Calculated properties

Q: What does HISS give for MgHg4STe4 [#44] (uniaxial strain ∥ [001]: -1%)?
A: The calculated band-gap energy is 0.66 eV.

Task: estimate the HLE17 result for KTlS [#156].
Answer: electron band mass 0.38 m_e

Task: estimate the DFT (PBEsol) result for YCuZn [#63].
Answer: DOS within ~0.2 eV of EF 0.648 states/eV per atom, VRH shear modulus G 37.08 GPa, Young's modulus (Voigt–Reuss–Hill average) 97.32 GPa, orientationally averaged unscreened plasma frequency 4.524 eV, ρ × λ (directional average) 13.36 10⁻¹⁶ Ω m² and Poisson's ratio (Voigt–Reuss–Hill average) 0.312

Task: estimate the DFT (PBEsol) result for Ti6CoCuRh4 [#139].
Answer: calculated band-gap energy 0.00 eV

Task: estimate the r2SCAN+SOC result for NbWMo4 [P3m1].
Answer: calculated band-gap energy 0.00 eV

Task: estimate the HSE06 hybrid DFT result for Fr2LuAgBr6 [#225] (uniaxial strain ∥ [110]: -1.5%).
Answer: calculated band-gap energy 4.24 eV

Q: What does N12-SX give for CdHfN2 [R-3m]?
A: The calculated Eg (direct) is 3.342 eV.

Experimentally, LiInO2 (I41/amd) has an optical gap of 4.0 eV (from a Tauc plot, at an unstated temperature, by diffuse reflectance, on a powder).
Task: estimate the CAM-B3LYP result for LiInO2 [#166].
Answer: calculated band-gap energy 7.19 eV